First-principles data

Al1 Ga1 Ni2 [P4/mmm] | PET-OMAD-S (machine-learned potential) | C44 98.60 GPa | ν_H 0.368 | polycrystalline longitudinal elastic wave velocity v_l 5.333 km/s | transverse wave speed c_T in a polycrystalline solid 2.434 km/s | θ_D from the mean sound velocity 358.7 K
Al2 In4 N3 P3 [C222] | DFT (r2SCAN) | computed band gap 0.0 eV
Cd2 Cs1 P2 Rb1 [P4mm], (001) in-plane biaxial strain of -1.6% | DFT (PBEsol) | minimum optical phonon frequency ω_min at the Γ point (imaginary modes negative) 61.93 cm-1
Cu1 S3 Sc1 Sn1 [P21/m] | DFT (PBEsol) | density 4.752 g/cm³ | mean nearest-neighbour distance 2.408 Å | a-axis lattice constant 3.748 Å | unit cell dimension b 9.558 Å | lattice parameter c 6.570 Å | conventional unit cell angle β 106.2 degrees
Al1 Cl2 Ga1 O2 [Pmm2], same cell size and shape as AlInO2Cl2 | DD-RSH-CAM | computed band gap 7.2 eV
In1 Sc1 Te3 [P21/m] | DFT (r2SCAN) | mean first-shell distance ⟨R⟩ for the Te site 2.901 Å
Bi4 O7 [P-1], (001) in-plane biaxial strain of +2% | DFT (r2SCAN) | total (electronic + ionic) dielectric constant 37
Ga1 Hf2 Mn3 [R-3m], (0001) in-plane biaxial strain of +1% | HISS | average DOS within approximately ±0.2 eV of the Fermi level 0.461 states/eV per atom | strain-induced change in total energy 3.819 meV atom⁻¹ | average in-plane stress (tensile positive) 4.225 GPa
Ga2 In2 N3 Sb1 [R3m], at 8 gigapascals | DFT (r2SCAN) | average DOS within approximately ±0.2 eV of the Fermi level 0.125 states/eV per atom
Zr2Fe2Sn [Cmmm] | DFT (PBEsol) | polycrystalline longitudinal elastic wave velocity v_l 4.954 km/s | transverse wave speed c_T in a polycrystalline solid 2.478 km/s | θ_D from the mean sound velocity 320.0 K
Ag3 Al1 [P63/mmc] | hybrid DFT (HSE06) | volume 17 Å³ per atom
CsRb2I3 [P-3m1] | DFT-LDA (remark: doubtful: it includes the strain energy of another functional's geometry) | enthalpy of formation -1.8 eV/atom
Co2ZnSn [Fm-3m], +1.6% biaxial strain in the (110) plane | PET-OMat-S (machine-learned potential) | strain-induced change in total energy 5.071 meV atom⁻¹ | average in-plane stress (tensile positive) 3.603 GPa
Cu1 P1 S1 Si1 [R3m] | TASK | average electron effective mass 0.35 m_e
Ge3N4 [P31c], +3.6% biaxial strain in the (11-20) plane, other dimensions held | hybrid DFT (HSE06) | computed lowest direct band-gap energy E_dir 3.103 eV
PdAg3 [Pm-3m] | WC | enthalpy of formation 0.0 eV/atom
Mo2Se3Te [P-6m2] | HSE06+D3(BJ) | computed band gap 0.7 eV; vs measured: Mo2Se3Te (alloy, P63/mmc): optical gap 1.42 eV (1 layer, photoluminescence peak)
Ge1 N4 O2 Si3 [P1] | HSE06+BSE | n_BSE(589 nm) 1.956
2H-gallium phosphide, (11-20) in-plane biaxial strain of +1.5% | rMS-RPBEl | strain-induced change in total energy 6.180 meV atom⁻¹ | average in-plane stress (tensile positive) 2.989 GPa
As1 Ca4 Cl1 S1 Se1 [I-4m2] | r²SCAN+D3(BJ) | enthalpy of formation -2.2 eV/atom
I1 N3 Sr1 [P21/m] | PET-MAD-S 1.6+D3(BJ) (machine-learned potential) | volume 20 Å³ per atom
Ca1 Ge1 Sr1 [F-43m] | PBEsol0 | minimum optical phonon frequency ω_min at the Γ point (imaginary modes negative) 141.5 cm-1
Co1 Ge1 Pt1 [F-43m], same cell size and shape as RhPtGe | hybrid DFT (HSE06) (remark: without LO-TO splitting) | highest-frequency Γ mode without LO–TO splitting 232 cm-1
rhombohedral bismuth, +1.5% [1-100] uniaxial strain | DFT (r2SCAN) | average DOS within approximately ±0.2 eV of the Fermi level 0.071 states/eV per atom | strain-induced change in total energy 1.138 meV atom⁻¹ | longitudinal stress in uniaxial tension (+) or compression (−) 0.683 GPa
Ba3P2O8 [R-3m] | DFT (r2SCAN) | computed band gap 5.9 eV
Ga1 In2 P3 [I-4m2], at 8 gigapascals | evGW@r²SCAN | computed lowest direct band-gap energy E_dir 2.308 eV
Ba3 O9 Sr1 Ta2 [P-3m1], ε_biax = +2% in the (0001) plane, all other strains zero | DFT (r2SCAN) | strain-induced change in total energy 10.72 meV atom⁻¹ | average in-plane stress (tensile positive) 5.279 GPa
MgHf4Zn [P4/mmm] | DFT (PBEsol) | average DOS within approximately ±0.4 eV of the Fermi level 0.752 states/eV per atom | highest Gamma-point phonon wavenumber of the calculated cell 235.2 cm-1
Au2 In1 Zr3 [P4/mmm] | DFT (PBEsol) | room-temperature resistivity 28 μΩ·cm
Li2S [Pnma] | hybrid DFT (HSE06) | computed band gap 4.9 eV
Hg2 Mg2 Se3 Te1 [Cm] | DFT (PBEsol) | bulk modulus K 45 GPa
O8 Ti1 Zr3 [P-43m], (001) in-plane biaxial strain of -1.6% | rigid-ion Morse (force field) | strain-induced change in total energy 10.74 meV atom⁻¹ | average in-plane stress (tensile positive) -10.01 GPa